Simulation summary

Q: What does PBEsol give for the SrSO3 (010) surface (P21/m) (15.7 Å slab)?
A: The conduction band minimum below the vacuum level is 1.95 eV.

Task: estimate the PBE result for the (100) surface of GeSiO4 (Cmmm) (12.1 Å film).
Answer: conduction band minimum below the vacuum level 5.20 eV

In experiments on the (110) surface of ZnSe (F-43m), the electron affinity is 4.12 eV ((110) face, photoemission ionisation energy minus band gap).
Task: estimate the AM05 result for the (110) surface of zinc-blende ZnSe (F-43m) (12.2 Å film).
Answer: conduction band minimum below the vacuum level 3.93 eV

Task: estimate the PBEsol result for the (11-20) surface of Ge2Sn (P-3m1) (4.2 Å film, hydrogen-capped).
Answer: conduction band minimum below the vacuum level 3.32 eV

Task: estimate the PBEsol result for a 2D sheet of TiSn3S7Se (remark: doubtful).
Answer: conduction band minimum below the vacuum level 5.98 eV

Task: estimate the HSE06@PBE result for a 2D sheet of ordered WSe1.5Te0.5 (C2/m) (2 ML).
Answer: conduction band minimum below the vacuum level 3.13 eV

Q: What does optB86b-vdW give for a 2D sheet of PtSSe (C2/m) (2 ML)?
A: The conduction band minimum below the vacuum level is 4.88 eV.

Task: estimate the SCAN result for the cubic K2PtBr6 (111) surface (17.3 Å slab).
Answer: conduction band minimum below the vacuum level 4.96 eV

Task: estimate the PBE result for the ZnSnPAs (010) surface (Cc) (8.2 Å slab).
Answer: conduction band minimum below the vacuum level 4.40 eV

Task: estimate the HSE06 result for the (11-20) surface of Cd2AsBr (P3m1) (4.4 Å film).
Answer: conduction band minimum below the vacuum level 3.28 eV

Experiment gives CdS (P63mc) an electron affinity of 4.5 eV (approximate value).
Task: estimate the PBEsol result for the zincblende CdS (110) surface (F-43m) (8.2 Å slab).
Answer: conduction band minimum below the vacuum level 4.33 eV

Q: What does HSE06@PBE give for a 2D sheet of ordered Mo0.5W0.5SSe (remark: doubtful)?
A: The conduction band minimum below the vacuum level is 3.85 eV.

Q: What does PBEsol give for the Si3Ge2Sn (11-20) surface (P3m1) (H-terminated 6.0 Å slab)?
A: The conduction band minimum below the vacuum level is 3.38 eV.

Task: estimate the LDA result for the zincblende Si0.5Ge0.5 (110) surface (H-terminated 15.7 Å slab).
Answer: conduction band minimum below the vacuum level 3.77 eV

Task: estimate the PBE+D3(BJ) result for a sheet of Li4OI2 (I4/mmm) (3 layers).
Answer: conduction band minimum below the vacuum level 1.66 eV

Task: estimate the LDA result for a 2D sheet of GaS (P63mc) (3 ML).
Answer: conduction band minimum below the vacuum level 4.22 eV

Task: estimate the PBEsol result for a (0001) film of GeO2 (about 10 Å thick, with Se for the outermost O).
Answer: conduction band minimum below the vacuum level 5.32 eV

Task: estimate the HSE06 result for a Se_S[0] center (site 2 of 3) in a sheet of SnSSe (27 atoms/cell) (remark: doubtful).
Answer: conduction band minimum below the vacuum level 4.86 eV

Task: estimate the PBE+D3(BJ) result for a 2D sheet of ordered GaSe0.5S0.5 (R3m) (thickness 1 layer) (remark: doubtful).
Answer: conduction band minimum below the vacuum level 3.97 eV

Experiment gives BN (cubic, F-43m) an electron affinity of -0.3 eV.
Q: What does PBE give for the (10-10) surface of w-BN (P63mc) (11.1 Å film)?
A: The conduction band minimum below the vacuum level is 2.58 eV.

Q: What does PBEsol give for the (11-20) surface of LiInO2 (R-3m) (9.5 Å film)?
A: The conduction band minimum below the vacuum level is 3.93 eV.

Task: estimate the PBE0@PBE result for a 2D sheet of ordered In0.375Ga0.625Se.
Answer: conduction band minimum below the vacuum level 3.43 eV

Q: What does r2SCAN+D3(BJ) give for a slab model of the (110) surface of InAs (≈9-Å-thick layer)?
A: The conduction band minimum below the vacuum level is 4.09 eV.

Q: What does HSE06@PBE give for the LaAgO2 (11-20) surface (R-3m) (3.8 Å slab)?
A: The conduction band minimum below the vacuum level is 1.71 eV.